{"compound": "disodium peroxide (NaO)", "space_group": "P63/mmc", "system": "(11-20) surface, film thickness 3.7 Å", "method": "TASK", "remark": "doubtful: the result may have an error that comes from the set-up or the analysis", "calculated smallest direct gap [eV]": 1.790}
{"compound": "ordered CaSe0.8Te0.2", "space_group": "I4/m", "method": "HSE12+SOC", "calculated smallest direct gap [eV]": 3.450}
{"compound": "Al2PAs", "space_group": "Pca21", "method": "HSE06", "calculated smallest direct gap [eV]": 1.346}
{"compound": "PbCdSe2", "space_group": "P63mc", "method": "PBEsol", "calculated smallest direct gap [eV]": 1.151}
{"compound": "ordered Si0.5Ge0.5", "space_group": "Pnnm", "method": "GLLB-SC", "calculated smallest direct gap [eV]": 1.094}
{"compound": "AcLaS4(010) slab", "space_group": "Cm", "system": "film thickness 7.7 Å", "method": "HSE06", "calculated smallest direct gap [eV]": 2.594}
{"compound": "YSc2Sb3(100) slab", "space_group": "I4/mmm", "system": "film thickness 4.2 Å", "method": "r²SCAN+SOC", "calculated smallest direct gap [eV]": 1.159}
{"compound": "RbSbS2(001) slab", "space_group": "P-1", "system": "film thickness 11.5 Å", "method": "HSE06", "calculated smallest direct gap [eV]": 2.693}
{"compound": "MgAgCl3(10-10) slab", "space_group": "P-31m", "system": "film thickness 22.7 Å", "method": "HSEsol", "calculated smallest direct gap [eV]": 4.441}
{"compound": "Rb2ZrCl2I4(001) slab", "space_group": "C2/m", "system": "film thickness 12.8 Å", "method": "MS0", "calculated smallest direct gap [eV]": 2.491}
{"compound": "magnesium ditelluride (MgTe2)", "space_group": "Pnnm", "system": "(010) surface, film thickness 17.6 Å", "method": "r2SCAN", "calculated smallest direct gap [eV]": 0.967}
{"compound": "Fr2NaInF6(110) slab", "space_group": "Fm-3m", "system": "film thickness 6.4 Å", "method": "HSE06", "calculated smallest direct gap [eV]": 6.798}
{"compound": "Cd3ZnS4", "space_group": "R3m", "system": "(11-20) surface, 8.1 Å film", "method": "r2SCAN", "calculated smallest direct gap [eV]": 2.237}
{"compound": "LiCdInSe3", "space_group": "Cm", "method": "rMS-RPBEl", "calculated smallest direct gap [eV]": 1.483}
{"compound": "aluminum orthoniobate (AlNbO4)", "space_group": "C2/c", "system": "(110) surface, film thickness 8.6 Å", "method": "WC", "calculated smallest direct gap [eV]": 2.139}
{"compound": "Fr2SnI4", "space_group": "I4/mmm", "method": "SCAN+rVV10", "calculated smallest direct gap [eV]": 1.115}
{"compound": "NaAlSe2", "space_group": "I-42d", "method": "HSE06", "calculated smallest direct gap [eV]": 3.698, "hole mass (harmonic mean over directions) [m_e]": 0.619}
{"compound": "KIrSe2", "space_group": "R-3m", "system": "(11-20) surface, 11.6 Å film", "method": "N12-SX", "calculated smallest direct gap [eV]": 1.206}
{"compound": "ordered Mg0.4Cd0.2Zn0.4S(100) slab", "space_group": "I-4m2", "system": "film thickness 5.9 Å", "method": "HSE06", "calculated smallest direct gap [eV]": 3.379}
{"compound": "ordered Ga0.8Al0.2P0.8As0.2(100) slab", "space_group": "I-4m2", "system": "film thickness 5.8 Å", "method": "HSE12", "calculated smallest direct gap [eV]": 1.535}
{"compound": "ordered Ga0.5Al0.5P0.75As0.25", "space_group": "P3m1", "method": "LDA", "calculated smallest direct gap [eV]": 1.282}
{"compound": "PbSn2SSe2(110) slab", "space_group": "I4/mmm", "system": "film thickness 14.8 Å", "method": "HSE06", "calculated smallest direct gap [eV]": 0.413}
{"compound": "In4GaAs5", "space_group": "I-4m2", "measured": "In0.8Ga0.2As (alloy, zinc blende, F-43m): band gap 0.51 eV (film, 300 K, photoluminescence)", "method": "HISS", "calculated smallest direct gap [eV]": 0.752, "hole mass (harmonic mean over directions) [m_e]": 0.105}
{"compound": "La2GeI2", "space_group": "R-3m", "method": "rVV10", "calculated smallest direct gap [eV]": 0.375}